Calculations on CoNiAc2O6 in R-3, No. 148 with r²SCAN+U yield an energy of formation of -2.53 eV/atom.
Calculations on BeCrO4 in I-4 with DFT-PBEsol yield a net moment of 0.00 μB/atom.
Calculations on Cs2AgCuBr6 in I4/mmm with DD-r²SCANH with spin-orbit coupling yield an excess of the least direct gap over the band gap by DD-r2SCANH of 0.08 eV.
Calculations on S3O4Cl6 in C2 with r²SCAN+D4 yield a calculated band gap of 3.02 eV.
Calculations on GaZnNiMn3 in Amm2, No. 38 with DFT-r2SCAN yield a net moment of 2.02 μB/atom.
With DFT-r2SCAN, we obtain for AlRb2S2I in Ama2, No. 40 an electronic permittivity by r2SCAN of 2.85.
Calculations on SnMgN2 in R-3m, No. 166 with DFT-r2SCAN yield a density of 6.34 g/cm³, an energy above competing phases of 65 meV/atom and a cohesive energy of 4.07 eV/atom.
Calculations on CrLa3SbN3 in P6_3/m, No. 176 with r²SCAN+rVV10 yield a net moment of 0.00 μB/atom.
With r²SCAN+rVV10, we obtain for MnKCl3 in Pnma, No. 62 a volume of 23.7 Å³/atom.
Calculations on Hf3Co2IrSn3 in P-62m with DFT-r2SCAN yield an energy of formation of -0.47 eV/atom.
With DFT-r2SCAN, we obtain for CoMn2Ge in Imm2, No. 44 a density of 7.65 g/cm³, a cohesive energy of 3.90 eV/atom and a states at Fermi level of 0.56 per eV per atom.
With r²SCAN+U+rVV10, we obtain for KMnPO4·H2O in Pmn2_1, No. 31 a largest atomic moment of 4.21 μB, a magnetisation of 0.00 T and a lead of parallel spins over the best other order of -10 meV per magnetic atom.
With DFT-r2SCAN, we obtain for RuOF3 in Cc a volume of 12.2 Å³/atom.
Calculations on LaOBr in P4/nmm, No. 129 with DFT-HSE06 yield a calculated least direct gap of 5.49 eV, a density of 5.52 g/cm³ and an energy above competing phases of -142 meV/atom. As measured, it has an optical gap of 5.35 eV (powder, diffuse reflectance edge) and a density of 6.11 g/cm³ (PbFCl type, X-ray density from lattice constants, X-ray diffraction).
With r²SCAN+U, we obtain for Ni3TeO6 in P1, No. 1 a density of 6.25 g/cm³ and an energy above competing phases of 31 meV/atom.
With r²SCAN+rVV10, we obtain for Mg2CaAsP in P3m1, No. 156 a volume of 22.2 Å³/atom.